## YScGaN3 (space group P3m1)
PET-OMAD-S (machine-learned potential) results
bulk modulus: 187 GPa

## ThRh2Si2 (space group I4/mmm), +2.4% biaxial strain parallel to (100)
DFT (PBEsol) results
density of states within about 0.2 eV of the Fermi level: 0.518 states/eV per atom
energy relative to the unstrained cell: 16.60 meV/atom
mean in-plane stress, positive in tension: 6.374 GPa

## ScLaSi2O7 (space group C2)
PBE0 results
calculated band gap: 7.43 eV

## HfSnS4 (space group P3m1), -1% biaxial strain parallel to (0001)
DFT (PBE) results
mean electron mass: 0.52 electron masses

## K2SbNbO6 (space group P4/mmm)
DFT (PBEsol) results
density: 5.121 g/cm³
mean distance to the nearest neighbour: 2.152 Å
lattice constant a: 3.986 Å
lattice constant c: 7.937 Å
mean distance from the Sb site to its 6 nearest neighbours: 1.992 Å

## 2H-gallium arsenide, [0001] axis strained uniaxially by -0.75%
GFN1-xTB (tight binding) results
energy relative to the unstrained cell: 0.425 meV/atom
uniaxial stress, positive in tension: -0.797 GPa

## Chevrel-phase LiMo6Se8
r2SCAN meta-GGA results
calculated band gap: 0.00 eV
experiment: band gap = 0 eV (a metal, no gap)

## manganese telluride (space group P63/mmc)
DFT (PBEsol) results
remark: not the ground state
net moment: 1.91 μB per atom

## potassium tetrafluoroscandate (space group I-4m2)
PET-MAD-S 1.6 (machine-learned potential) results
volume: 16.1 Å³ per atom
experiment: KScF4 (C2/m): volume = 16.71 Å³/atom (293 K, diffraction)

## Tl12NFBr8 (space group P4/m)
SevenNet-l3i5 (machine-learned potential) results
energy of formation: -0.76 eV per atom

## BiRuTi2O6 (space group R3)
SevenNet-l3i5 (machine-learned potential) results
remark: without LO-TO splitting
top optical phonon: 561 cm⁻¹

## ordered Sn0.5Si0.5C (space group P3m1), +2.4% biaxial strain parallel to (0001)
MACE-MPA-0 (machine-learned potential) results
energy relative to the unstrained cell: 15.46 meV/atom
mean in-plane stress, positive in tension: 7.362 GPa